Calculations on MoB (Pnma, No. 62) with r2SCAN yield a volume of 10.3 Å³ per atom. As measured, MoB (I41/amd) has a volume of 10.23 Å³/atom (diffraction).

Calculations on SbAs5S3Se6 (Cm, No. 8) with r2SCAN+D3(BJ) yield a volume of 23.1 Å³ per atom.

With PET-MAD-S 1.6 (machine-learned potential), we obtain for La3In2Ge (P-3m1, No. 164) a volume of 28.8 Å³ per atom.

With MACE-MPA-0+D3(BJ) (machine-learned potential), we obtain for AlSe (Cm, No. 8) a volume of 24.5 Å³ per atom.

Calculations on Nb3VAs4Te4 (C2) with PET-OMat-S (machine-learned potential) yield a volume of 20.6 Å³ per atom.

With PET-OMat-S (machine-learned potential), we obtain for SrRuFeO6 (P312, No. 149) a volume of 14.0 Å³ per atom.

Calculations on Hf2CrIn (P4/mmm, No. 123) with r2SCAN yield a volume of 18.9 Å³ per atom.

Calculations on Rh4Pd (Immm, No. 71) with HSE06 (remark: doubtful: a missing or small moment may come from starting with too little spin, or none) yield a volume of 13.7 Å³ per atom.